PBEsol run on monoclinic LiO6RuScTi [#4] finished: density of states within about 0.4 eV of the Fermi energy = 0.341 states/eV per atom, spin polarization near the Fermi level = -60.64 %
PBEsol run on rock-salt InSe [Fm-3m], (001) surface, 11.6 Å film (remark: doubtful) finished: vacuum work function = 4.3 eV; vs experiment: InSe (R3m): work function 4.5 eV ((001) face, XPS secondary-electron cutoff)
LDA run on monoclinic Hf2S4Se2Sn [#8], sheet, 2 layers (remark: doubtful) finished: electron affinity = 5.5 eV
PBEsol run on tetragonal Co4Rh(101) surface [#139], 10.1 Å film finished: density of states within about 0.2 eV of the Fermi energy = 1.371 states/eV per atom, spin polarization near the Fermi level = -47.57 %, maximum site-projected spin moment = 1.891 μ_B